Calculated properties

- Ag₂S₂Zn (P2₁/c): HSE06 computed E_gap 1.45 eV
- Au₄Ge₃SiY₄ (Cm), +1.2% biaxial strain in the (010) plane: HISS computed E_gap 0.00 eV
- MoO₈Ta₂ (Cmm2): r2SCAN computed E_gap 1.58 eV
- O₆Sn₂Ti (P3̄1m), on the lattice of ZrSn2O6: HSE06 computed E_gap 3.55 eV
- AlCo₅Cu (I4mm), on the lattice of Co5NiCu: HSE06 computed E_gap 0.00 eV
- Bi₃Mg₄Rb (P4/mmm): DD-RSH-CAM computed E_gap 1.02 eV
- As₂In₇N₃Sb₂ (P1): HSE06 computed E_gap 0.00 eV
- CsH₂Rb (P4/mmm), +2.4% biaxial strain in the (110) plane, other dimensions held: AM05 computed E_gap 2.24 eV
- Si (C2/m): SCAN+rVV10 computed E_gap 0.43 eV; vs experimental value: Si (diamond structure, Fd-3m): band gap = 1.11 eV
- In5AlP3Sb3 (Amm2): LDA computed E_gap 0.00 eV
- AuPd₃Zr₄ (Pm): HSE06 computed E_gap 0.00 eV
- AgAuTi₂ (Pmma): r2SCAN computed E_gap 0.00 eV
- AgCu₃Ga₃ (I4mm), on the lattice of AgCu3Al3: HSE06 computed E_gap 0.00 eV
- Fe₅Ge₂ (Ibam), +2% biaxial strain in the (001) plane: HSE06 computed E_gap 0.00 eV
- B2 CoFe: r2SCAN computed E_gap 0.00 eV; vs experimental value: CoFe (phase not stated): band gap = 0 eV (metallic, no gap)
- Ag₂Cd₂La (I4/mmm), on the lattice of LaAg2Sn2: PBEsol computed E_gap 0.00 eV
- Ir₁₀TaTi (Pmmm): PBEsol computed E_gap 0.00 eV
- gadolinium trihydride (GdH₃) (P6₃/mmc): r2SCAN computed E_gap 0.00 eV; vs experimental value: GdH3 (P-3c1): optical gap = 2.55 eV (at an unstated temperature, by optical transmission, on a film)
- La8As4Sb3P (I4/mmm): r2SCAN computed E_gap 0.00 eV
- C11H24Cl6Ga2Te2 (P-1), at 1 GPa: r2SCAN0 computed E_gap 5.99 eV
- Cr3CoAl4 (P4/mmm): PBEsol+DMFT computed E_gap 0.00 eV
- C₇H₅Br₂NO₂ (P1̄), -3% uniaxial strain along [001], other dimensions held: DD-r2SCANH computed E_gap 4.94 eV
- C₆H₁₄P₄O₄Te₂ (P1̄), -2.4% biaxial strain in the (001) plane: HSE06+D3(BJ) computed E_gap 1.07 eV
- titanium trisulfide (TiS₃) (P2₁/m): r2SCAN50 computed E_gap 3.52 eV; vs experimental value: optical gap = 1.07 eV (at an unstated temperature, from the photocurrent's spectrum, on interconnected ribbons)